Compound  Space group  Theory  Remark  Calculated E$_{gap}$ [eV]  lab value
Zr$_{4}$C$_{3}$N  R-3m, No. 166  r2SCAN  -  0.00  -
Cd$_{4}$BeSe$_{5}$  I-4, No. 82  DD-r2SCANH with spin-orbit coupling  -  2.23  -
Sr$_{8}$Bi$_{11}$SbO$_{38}$  P2, No. 3  r2SCANh  -  1.57  -
ordered Hf$_{0.75}$Zr$_{0.125}$Ti$_{0.125}$  P-6m2, No. 187  r2SCAN  -  0.00  -
CaHf$_{4}$N$_{6}$  C2/m, No. 12  HSE06  -  1.77  -
La$_{4}$YIrSb$_{2}$  Pnma, No. 62  r2SCAN  -  0.00  -
GdV2O4  Pnma  r2SCAN  -  0.18  -
CdGa$_{4}$As$_{4}$S  R3m, No. 160  HSE06+D3  -  1.47  -
Y3FeAl3Si2  P-62m  r2SCAN  -  0.00  -
CuVO3  R3c  r2SCAN  -  0.64  -
TiV$_{5}$C$_{4}$  C2/m, No. 12  r2SCAN  -  0.00  -
Ruddlesden–Popper Sr3Ti2O7  I4/mmm  DD-r2SCANH with spin-orbit coupling  -  4.08  band gap 3.22 eV (powder, photoelectrochemical photocurrent spectrum)
AgZn$_{2}$InTe$_{4}$  I-42m, No. 121  DD-r2SCANH with spin-orbit coupling  -  1.37  -
AgMg$_{2}$GaSe$_{4}$  I-42m, No. 121  HSE06  -  2.53  -
orthorhombic molybdic anhydride  -  HSE06  -  3.28  band gap 2.9 eV
Ca$_{3}$Al$_{2}$P$_{4}$  C2/c, No. 15  HSE06  -  1.89  -
wurtz-stannite Li$_{2}$CdGeS$_{4}$  -  HSE06  -  3.46  band gap 3.1 eV
BeSnSb2  I-42d  r2SCAN+rVV10  without spin-orbit coupling  0.23  -
Ba$_{5}$CdTa$_{36}$O$_{96}$  C2, No. 5  HSE06  -  3.82  -
CuAl2-type Zr$_{2}$Ni  -  r2SCAN  -  0.00  band gap 0 eV (a metal, no gap)
Ca$_{2}$Sn$_{3}$O$_{8}$  C2/m, No. 12  HSE06  -  4.31  -
GeTe$_{7}$S$_{16}$  R-3m, No. 166  HSE06+D3  -  0.77  -
CuSbP$_{2}$Te$_{6}$  R-3, No. 148  r2SCAN+rVV10  -  0.61  -
Zn3Se2S  Cc  HSE06  -  2.59  -